LiTlCl<sub>2</sub> [Cmcm], under biaxial strain of +3% in the (010) plane by CHGNet 0.3.0 (machine-learned potential) → volume 27 A^3/atom
CsGaTe<sub>2</sub> [C2/c] by PET-OMAD-S (machine-learned potential) → volume 39 A^3/atom
ScInCu<sub>2</sub>O<sub>4</sub> [P-3m1], SL with (m, n) = (1, 1) by PET-MAD-S 1.6 (machine-learned potential) → volume 13 A^3/atom
CuGa<sub>2</sub>AsSe<sub>2</sub> [I-4m2] by HISS → volume 22 A^3/atom
In6GaP3As4 [R3m] by r²SCAN → volume 26 A^3/atom
tin [Fmmm] by optB88-vdW → volume 28 A^3/atom [experimental value: Sn (I41/amd): volume = 27.05 Å³/atom (diffraction)]
germanium(IV) sulfide [I-42d], under biaxial strain of -1.5% in the (001) plane by HISS → volume 24 A^3/atom [experimental value: unstrained GeS2 (I-42d): volume = 22.88 Å³/atom (diffraction)]
Ge2SSe3 [Cm], -3.6% biaxial strain in the (001) plane by SevenNet-l3i5+D3(BJ) (machine-learned potential) → volume 25 A^3/atom
γ-tellurium dioxide [P2<sub>1</sub>2<sub>1</sub>2<sub>1</sub>], -1.2% [100] uniaxial strain by r²SCAN → volume 16 A^3/atom [experimental value: unstrained TeO2 (P212121): volume = 15.23 Å³/atom (diffraction)]
Mg<sub>6</sub>GaSn [P4/mmm] by DFT-LDA → volume 21 A^3/atom
Rb3NaH4Po4 [Imm2] by PET-MAD-S 1.6 (machine-learned potential) → volume 32 A^3/atom
Na<sub>2</sub>TlBiI<sub>3</sub>Br<sub>3</sub> [P1] by r²SCAN → volume 38 A^3/atom
BaCu<sub>2</sub>Al [R-3m] by MS2 → volume 23 A^3/atom
Ga<sub>2</sub>NP [P-4m2] by HSE → volume 15 A^3/atom
MgHg<sub>3</sub>Se<sub>4</sub> [P-43m] by GGA-PBEsol → volume 28 A^3/atom
Cu<sub>2</sub>GeS<sub>2</sub>Se [Imm2], under biaxial strain of +1% in the (001) plane by DFT-LDA → volume 19 A^3/atom
Zr<sub>2</sub>TiNbN<sub>4</sub> [P3m1] by DFT-LDA → volume 11 A^3/atom
Cs<sub>2</sub>PuBr<sub>3</sub>Cl<sub>3</sub> [P1] by GGA-PBEsol → volume 34 A^3/atom
ScAlTe3 [P21/m] by PET-OMAD-S+D3(BJ) (machine-learned potential) → volume 29 A^3/atom
InSiTe<sub>2</sub>S [C2], under 1 GPa by r2SCAN+D3(BJ) → volume 27 A^3/atom
HgP<sub>2</sub> [P6<sub>3</sub>/mmc] by DFT-LDA → volume 20 A^3/atom
In<sub>2</sub>B<sub>3</sub>N<sub>5</sub> [I-4m2], under 2 GPa by GGA-PBEsol → volume 9 A^3/atom
HfZr2S4Se2 [Cm] by MACE-MPA-0+D3(BJ) (machine-learned potential) → volume 23 A^3/atom
ScInSe<sub>3</sub> [P2<sub>1</sub>/m] by r²SCAN → volume 28 A^3/atom